Calculated properties

[DFT-HSE06] MnIr3O8 (R-3m), -1% uniaxial strain along [11-20] (remark: doubtful: the cells may be in different spin or electronic states, so their differences needn't come from the stated change): largest single-site spin moment (m_max) = 3.265 Bohr magnetons
[LC-ωPBE] C14H12CoN2O10 (P-1), at 4 GPa: largest single-site spin moment (m_max) = 2.680 Bohr magnetons
[HSE06+D3(BJ)] V2Sn3Se10 (C2/m): largest single-site spin moment (m_max) = 1.407 Bohr magnetons
[DFT-HSE06] USSe (Pnma), +0.5% uniaxial strain along [100]: largest single-site spin moment (m_max) = 1.913 Bohr magnetons
[DFT-HSE06] V2FeGaN (P4/mmm) (remark: doubtful): largest single-site spin moment (m_max) = 2.824 Bohr magnetons
[DFT-HSE06] Tl2MnSnTe4 (I-42m), +2% biaxial strain in the (001) plane, other dimensions held: largest single-site spin moment (m_max) = 4.488 Bohr magnetons
[DFT-HSE06] SrCoAlO6 (P-31c): largest single-site spin moment (m_max) = 0.982 Bohr magnetons
[DFT-HSE06] KErO2 (R-3m), +1.6% uniaxial strain along [0001]: largest single-site spin moment (m_max) = 2.956 Bohr magnetons
[DFT-PBEsol] Sr2UCu2S5 (C2/m), +3% uniaxial strain along [001], other dimensions held: largest single-site spin moment (m_max) = 1.749 Bohr magnetons, elastic strain energy = 5.994 meV atom⁻¹, uniaxial normal stress (compression negative) = 3.020 GPa
[OFR2] CrMn2Cl6 (C2/m): largest single-site spin moment (m_max) = 4.482 Bohr magnetons
[SCAN] LiMgFeO3 (Imm2), -1.5% uniaxial strain along [001]: largest single-site spin moment (m_max) = 4.049 Bohr magnetons
[DFT-PBEsol] NiGeF4 (C2/c): largest single-site spin moment (m_max) = 1.655 Bohr magnetons
[DFT-HSE06] MoSbF6 (P-3) (remark: not the ground state): largest single-site spin moment (m_max) = 2.618 Bohr magnetons
[r2SCAN+D3(BJ)] ErSeI (Pmmn), -0.5% biaxial strain in the (001) plane (remark: not the ground state): largest single-site spin moment (m_max) = 2.856 Bohr magnetons
[DFT-r2SCAN] C6H18Cr2N12 (R-3), -0.8% uniaxial strain along [1-100]: largest single-site spin moment (m_max) = 2.698 Bohr magnetons
[DFT-PBE] La5CoPb3 (P6_3/mcm): largest single-site spin moment (m_max) = 0.000 Bohr magnetons
[WC] VSe (vanadium monoselenide) (Cmcm), +3% uniaxial strain along [010]: largest single-site spin moment (m_max) = 2.054 Bohr magnetons
[DFT-HSE06] Ti2V3N5 (P-6m2): largest single-site spin moment (m_max) = 0.719 Bohr magnetons
[DFT-PBEsol] Sr2CrSbO6 (C2/m), spins up-up-down: largest single-site spin moment (m_max) = 2.699 Bohr magnetons, relative energy (ferromagnetic start = 0) = 14.23 meV per Cr atom; vs experimental value: Sr2CrSbO6 (P-1): ordered moment = 2.368 μB (for Cr, 2 K, neutron powder diffraction)
[r2SCAN+rVV10] calcite-type iron borate, -1% uniaxial strain along [0001]: largest single-site spin moment (m_max) = 4.107 Bohr magnetons; vs experimental value: unstrained FeBO3 (R-3c): ordered moment = 4.7 μB (for Fe, at 77 K)
[WC] Mn2NiZnC (P4/mmm), spins up-up-down: largest single-site spin moment (m_max) = 1.855 Bohr magnetons, energy relative to the ferromagnetically initialized state = 17.73 meV per Mn atom
[DFT-HSE06] VBSbO (P4/nmm), on the lattice of VBAsO: largest single-site spin moment (m_max) = 2.176 Bohr magnetons
[PBE0] Cr2OSBr2 (Pmmn), at 0.5 GPa: largest single-site spin moment (m_max) = 2.788 Bohr magnetons
[DFT-r2SCAN] FeIn2S4 (iron indium sulfide) (I-4), -1% biaxial strain in the (110) plane: largest single-site spin moment (m_max) = 3.411 Bohr magnetons, elastic strain energy = 1.326 meV atom⁻¹, direction-averaged in-plane stress σ_ip (positive for tension) = -0.797 GPa
[PBE0] Mn3FePb2F12 (C2): largest single-site spin moment (m_max) = 4.455 Bohr magnetons
[r2SCAN+D3(BJ)] C12H12Br2Cl2CuN2 (P-1), +1.5% biaxial strain in the (001) plane: largest single-site spin moment (m_max) = 0.543 Bohr magnetons
[DFT-PBEsol] Mg3MnO4 (Cmmm), on the lattice of Mg3CuO4: largest single-site spin moment (m_max) = 4.172 Bohr magnetons
[rSCAN] BiFeO3 (bismuth ferrite) (R3m): largest single-site spin moment (m_max) = 4.146 Bohr magnetons; vs experimental value: BiFeO3 (rhombohedrally distorted perovskite, R3c): ordered moment = 4.11 μB (single crystal, for Fe)
[DFT-r2SCAN] Sr3LaRuZnO8 (Amm2), -1.6% biaxial strain in the (100) plane: largest single-site spin moment (m_max) = 2.007 Bohr magnetons, elastic strain energy = 5.531 meV atom⁻¹, direction-averaged in-plane stress σ_ip (positive for tension) = -3.893 GPa
[DFT-HSE06] LiY2RuO6 (C2/m): largest single-site spin moment (m_max) = 2.158 Bohr magnetons
[M06-2X] RbCrTeO6 (P312), at 15 GPa: largest single-site spin moment (m_max) = 1.370 Bohr magnetons
[DFT-r2SCAN] Sr2CaCoS6 (P21/c), spins alternating (001) planes: largest single-site spin moment (m_max) = 1.103 Bohr magnetons, ΔE vs. the FM-initialized calculation = -0.27 meV per Co atom